First-principles data

At the GGA-PBEsol level, rhombohedral InGaO₃ [R3c] (+1.5% (0001) biaxial strain, out-of-plane dimension fixed) shows an E(ε) − E(0) of 7.195 meV per atom and a half-trace of the in-plane stress tensor (compression negative) of 6.736 GPa.
According to LDA, AgCuTlInSe4 [I-4] has a V/N of 25.6 Å³/atom.
At the HSE level, tetragonal Y₂Al [I4/mcm] (constrained to the Y₂Ga lattice) shows a computed energy band gap of 0.00 eV.
At the GGA-PBEsol level, cubic ZnTe shows a Tr(κL)/3 at 300 K of 22.79 W m⁻¹ K⁻¹ and an average κL at 300 K (isotopically pure) of 24.13 W m⁻¹ K⁻¹. In experiments on it, the thermal conductivity is 0.18 W/(cm K) (cubic, 300 K).
According to r²SCAN, PbSiO3 [Pm-3m] (-1.5% biaxial strain in the (001) plane) has a V/N of 10.1 Å³/atom. In the lab, unstrained PbSiO3 (P2/c) shows a volume of 14.93 Å³/atom (diffraction).
According to r²SCAN, orthorhombic NbPtSi [Pnma] has a Debye characteristic temperature from elastic data of 381.1 K.
At the PET-OMAD-S (machine-learned potential) level, orthorhombic GeSn₃Te₃Se [Amm2] shows a wavenumber of the lowest-lying optical phonon at the Brillouin zone centre (negative if imaginary) of 34.79 cm⁻¹.
According to rev-vdW-DF2, trigonal KSi [P3m1] has an E_form of 0.04 eV/atom.
According to HSE, orthorhombic SnSiO₄ [Cmmm] (+3% (010) biaxial strain, out-of-plane dimension fixed) has a computed min. direct gap of 3.239 eV.
According to HSE03, rhombohedral Ba₃PtAu₂As₃ [R32] has a computed energy band gap of 0.00 eV.
According to WC, rhombohedral In₂Ga₂AsP₃ [R3m] (at 1 gigapascals) (remark: doubtful: the gap is so narrow that the bands may be crossed or inverted) has a computed min. direct gap of 0.047 eV.
According to HSE, GaS2 [P1] (remark: doubtful) has a computed energy band gap of 2.24 eV.